Calculated properties

PBEsol run on ordered CdTe0.5Se0.5 (No. 115) finished: bulk modulus = 47 GPa
rev-vdW-DF2 run on tungstenite (S2W) (No. 194), neutral S_{W}, 24-atom supercell finished: mean outward shift of the defect site's first shell of neighbours = 0.025 Å, largest shift of a host atom = 0.069 Å
LDA (VWN) run on rock-salt InP (001), 13.7 Å slab finished: density of states within about 0.2 eV of the Fermi level = 0.543 states/eV per atom
rVV10 run on Cl6GaTi (No. 146) finished: volume = 23.9 Å³/atom
LDA run on GaLiO2 (No. 92) finished: calculated smallest direct gap = 3.267 eV [expt.: GaLiO2 (Pna21): band gap 5.6 eV (powder, optical band gap)]
PET-MAD-S 1.6 (machine-learned potential) run on ordered AlP0.5Sb0.5 (No. 156) finished: shear modulus (Hill average) = 33.53 GPa, Young's modulus (Hill average) = 85.41 GPa, elastic constant C11 = 107.4 GPa, elastic constant C12 = 42.80 GPa, elastic constant C13 = 32.12 GPa, elastic constant C33 = 138.4 GPa
PBEsol run on Ge5C (I-4m2) finished: density of states within about 0.2 eV of the Fermi level = 0.116 states/eV per atom
PBEsol run on BiLiSeTe (No. 31) finished: lowest optical phonon at the zone centre (negative if imaginary) = 26.61 cm⁻¹
PBE run on InS2Tl-II (No. 166) finished: calculated band gap = 0.45 eV [expt.: InS2Tl (monoclinic layered, C2/c): band gap 2.23 eV (300 K, optical measurements)]
PBE run on CrSe4Ta (No. 187) (remark: doubtful) finished: density of states within about 0.4 eV of the Fermi level = 0.468 states/eV per atom
MACE-MPA-0+D3(BJ) (machine-learned potential) run on Zr2GeSiO8 (I-4) finished: volume = 10.4 Å³/atom
r²SCAN run on MgHgSeTe (R3m), (11-20) surface, 6.7 Å film finished: ionization potential = 5.58 eV
PBEsol run on BaO6SbTa (11-20) (No. 149), 5.4 Å slab finished: electron affinity = 3.82 eV
PBEsol run on Na5Cl4Br (R-3m), (11-20) surface, 8.0 Å film finished: electron affinity = 2.05 eV
optB86b-vdW run on Ta, (001)-oriented film, thickness ≈ 10 Å, Au substituted for the outermost Ta finished: work function = 5.18 eV
r²SCAN run on TiTaO4 (I41md) finished: formation energy = -3.15 eV/atom
WC run on Ge3PbSi2 (No. 156), As_{Ge} (next to 1 Pb and 3 Si), +0.75% biaxial strain in the (0001) plane (cubic {111}), 1 in 12 substituted finished: density of states within about 0.4 eV of the Fermi level = 0.231 states/eV per atom
r²SCAN run on C2SiTa (No. 156), In_{Ta} (site 2 of 4), with 8.33% indium finished: lattice constant a = 3.219 Å, lattice constant c = 21.98 Å, mean distance from the doped site to its 4 nearest neighbours = 2.220 Å, change in volume per atom = 0.657 %
PBE run on WMoSi4 (Cmmm), (100) surface, 6.8 Å film finished: mean distance to the nearest neighbour = 2.558 Å, distance between the film's outermost nuclei = 4.604 Å, shortest distance between two atoms = 2.525 Å
PBEsol run on CoNiGeSi (P21) (remark: doubtful: it includes the strain energy of another functional's geometry) finished: formation energy = -0.42 eV/atom
RPBE run on ordered Sc0.5Al0.5N (No. 141) (remark: doubtful: it includes the strain energy of another functional's geometry) finished: formation energy = -1.25 eV/atom
HSE06@PBE run on MgZnTe2 (R3m), (11-20) surface, 6.6 Å film finished: calculated smallest direct gap = 2.834 eV
PBE run on As4In5N (No. 160) finished: lowest optical phonon at the zone centre (negative if imaginary) = 29.84 cm⁻¹
r²SCAN run on MoAl5 (P-1) finished: lattice constant a = 4.901 Å, lattice constant b = 4.902 Å, lattice constant c = 9.183 Å